Computed values

Crystal, Symmetry, Case, measured, Functional, Remark, Result
CuNi, C2/m, -, -, revTPSS, -, magnetic moment 0.1 μB/atom
NbTiSr₂O₆, P4/mmm, -, -, DFT-PBEsol, -, formation energy -3.1 eV/atom
Ni₃Pd₃FeV, P4̄m2, -, -, SevenNet-l3i5 (machine-learned potential), -, volume 13 Å³/atom
TiMoN, P3m1, -, -, DFT (LDA), -, formation energy -1.3 eV/atom
GaIn₃PAs₃, Pmm2, uniaxial strain ∥ [100]: +1.5%, -, LAK, -, volume 28 Å³/atom
NbMoN2, P3m1, -, -, AM05, -, density of states within about 0.2 eV of the Fermi level 0.332 states/eV per atom
Al₂CuNi, P4/mmm, "ε = +3% along [001], all other strain components zero", -, DFT-PBEsol, -, mean distance to the nearest neighbour 2.519 Å; shortest distance from Cu to its first shell of neighbours 2.588 Å; longest distance from Cu to its first shell of neighbours 3.032 Å
Pb2BiTaS6, C2/m, -, -, DFT-PBE, -, hole mass (harmonic mean over directions) 0.426 m_e
Ni2SiO4, Fd-3m, +2.4% biaxial strain in the (111) plane, -, DFT-PBEsol, doubtful, energy relative to the unstrained cell 10.48 meV/atom
wurtzite indium antimonide, -, "(0001) biaxial strain, ε = -1%", -, DFT-r2SCAN, -, strain normal to the (0001) plane 0.445 %
lead iodide, -, "freestanding sheet, biaxial strain ε∥ = +2%", -, TPSS, -, ionization potential 6.6 eV
HfNb3Si4, Pmmm, at 16 GPa, -, DFT-PBE, -, density of states within about 0.2 eV of the Fermi level 0.468 states/eV per atom
L12 Ir₃Ta, Pm3̄m, -, "a = 3.886 Å (diffraction), density = 20.6 g/cm³ (approximate)", DFT-r2SCAN, -, lattice constant a 3.905 Å; density 21.13 g/cm³; mean distance to the nearest neighbour 2.761 Å; shortest distance from Ir to its first shell of neighbours 2.761 Å; longest distance from Ir to its first shell of neighbours 2.761 Å
PbSiN2, P-6m2, -, -, LDA (VWN), -, density of states within about 0.2 eV of the Fermi level 0.608 states/eV per atom; mean Fermi velocity 4.416 10⁵ m/s
LiYAuP2, Pmmm, -, -, PET-OMAD-S (machine-learned potential), without LO-TO splitting, highest zone-center phonon 458 cm-1
Zn₄GeSiO₈, I4̄, "ε = +2% along [110], all other strain components zero", -, DFT-PBE, -, calculated smallest direct gap 2.242 eV
chalcopyrite cadmium tin phosphide, I4̄2d, at the lattice parameters of CdSnAs₂, -, DFT-PBEsol, -, bulk modulus 37 GPa
PbNiBiO₅, C2/m, -, -, DFT-r2SCAN, -, largest spin moment on one atom 1.680 μB
manganese ditelluride, Pa3̄, "(110) biaxial strain, ε = +3%", -, DFT-PBE, doubtful, energy relative to the unstrained cell 10.85 meV/atom
Ga2Al4NP5, P3m1, -, -, PET-OMAD-S (machine-learned potential), -, lowest optical phonon at the zone centre (negative if imaginary) 47.56 cm⁻¹
Ge3Sn3N8, R-3m, -2% biaxial strain in the (11-20) plane, -, HSE06@PBE, -, calculated band gap 1.7 eV
trinickel aluminide, Pmmn, -, -, DFT (LDA), -, volume 11 Å³/atom
CdCl2-type nickel chloride, -, "(0001) biaxial strain, ε = -4.5%", unstrained NiCl2 (R-3m): volume = 20.31 Å³/atom (diffraction), DFT (LDA), -, volume 17 Å³/atom
SnSi7C8, R3m, +1% biaxial strain in the (0001) plane, -, GFN1-xTB (tight binding), -, hole mass (harmonic mean over directions) 5.840 m_e